First-principles data

Crystal  Symmetry  Case  Method  Remark  Result  measured
AlBiSe  Pnma  -  B3PW91  -  calculated direct gap E_g,dir 1.876 eV; 50th-percentile optical transition energy 4.648 eV  -
TiSn2S4Se2  C2/m  -  B1WC  -  calculated direct gap E_g,dir 1.107 eV  -
GeC  P63/mmc  ε_[0001] = -2.4%, uniaxial  GFN1-xTB (tight binding)  doubtful: it relaxed to a cell whose proportions differ from the given one's by over 8%  calculated direct gap E_g,dir 1.778 eV  -
chrysene (C18H12)  -  -  SOGGA11-X  -  calculated direct gap E_g,dir 4.735 eV  optical gap = 3.3 eV (20 K, transmission EELS)
SrTiV2O8  P-3m1  +2.4% biaxial strain in the (11-20) plane  r²SCAN  -  calculated direct gap E_g,dir 2.587 eV  -
Ag2ZnSnS3Te  Cm  -  HSE06  -  calculated direct gap E_g,dir 0.961 eV  -
C6H8N2  P21/c  -  evGW0@r²SCAN  -  calculated direct gap E_g,dir 5.985 eV  -
ordered Cd0.25Mg0.75S0.75Se0.25  Pmm2  -  revPBE0  -  calculated direct gap E_g,dir 4.227 eV  -
Sr2AsI  R-3m  -  HISS  -  calculated direct gap E_g,dir 2.579 eV; direction-averaged hole mass m_h (harmonic mean) 0.690 m₀; Voigt–Reuss–Hill shear modulus 18.14 GPa; Hill-averaged Young's modulus 44.98 GPa; second-order elastic constant C11 60.46 GPa; second-order elastic constant C12 16.70 GPa  -
CaAg2S2  P-3m1  at 20 GPa  HSE06  -  calculated direct gap E_g,dir 2.217 eV; direction-averaged hole mass m_h (harmonic mean) 0.455 m₀; 50th-percentile optical transition energy 6.961 eV  -
ordered Sn0.5Ge0.5S0.5Se1.5  P21/m  -  HSE06+D3  -  calculated direct gap E_g,dir 1.066 eV  -
GaAs5  Cc  -  HSE12s  -  calculated direct gap E_g,dir 1.083 eV  -
wurtzite-derived Zn2PN3  -  ε_[100] = +1.2%, uniaxial  HSE06  -  calculated direct gap E_g,dir 5.002 eV; direction-averaged hole mass m_h (harmonic mean) 0.825 m₀; strain energy 1.338 meV per atom; σ_uniaxial (tensile > 0) 3.437 GPa  -
BaMgAsO4F  C2/c  -  PBEsol  -  calculated direct gap E_g,dir 3.885 eV  -
Ba3SiS4O  R3m  -  DD-PBE0  -  calculated direct gap E_g,dir 4.564 eV  -
fcc Ar  -  under 4 GPa pressure  TASK  -  calculated direct gap E_g,dir 13.46 eV  Ar (Fm-3m) at ambient pressure: band gap = 14.15 eV
C5H16N2O10P2  P-1  under 0.5 GPa pressure  rVV10  -  calculated direct gap E_g,dir 4.285 eV  -
Sb2Se2Te  R3m  +3.6% [11-20]/[0001] shear strain  EV93  -  calculated direct gap E_g,dir 0.555 eV  -
Li3N  Pm-3m  -  M06-SX  -  calculated direct gap E_g,dir 2.707 eV  -
CdGaAlSe2TeS  P1  -  HSE06  -  calculated direct gap E_g,dir 2.418 eV  -
GaAl5SbAs5  Pmm2  +4.5% [100]/[010] shear strain  B1WC  -  calculated direct gap E_g,dir 1.663 eV  -
InGa6As6Sb  R3m  under 4 GPa pressure  HSE06  -  calculated direct gap E_g,dir 0.664 eV  -
ZnSb2SeSCl2  Cm  at the lattice parameters of HgSb2SeSCl2  HSE06  -  calculated direct gap E_g,dir 1.326 eV; 50th-percentile optical transition energy 3.798 eV  -
Al2SnO5  Pnnm  -  HSE06  -  calculated direct gap E_g,dir 4.430 eV  -
C14H16N2Se6  P-1  at 4 GPa  r²SCAN+D3(BJ)  doubtful  calculated direct gap E_g,dir 1.166 eV  -
SbAuF6  Fm-3m  -  PBEsol+D3(BJ)  -  calculated direct gap E_g,dir 0.158 eV  -
Sb3TeS2  P-3m1  -  M11  -  calculated direct gap E_g,dir 3.252 eV  -
Mg3Zn4Te7  Cm  on the lattice of Cd3Zn4Te7  M05-2X  -  calculated direct gap E_g,dir 4.695 eV  -
ordered In0.125Ga0.375Al0.5N  R3m  -  HSE06  -  calculated direct gap E_g,dir 2.510 eV  -
SrAl2ZrO6  R32  -  PBEsol  -  calculated direct gap E_g,dir 3.600 eV  -
La2YScO6  P-6m2  -  HSEsol  -  calculated direct gap E_g,dir 2.954 eV  -
W2CrSe4Te2  P3m1  -  HSE06  -  calculated direct gap E_g,dir 1.196 eV  -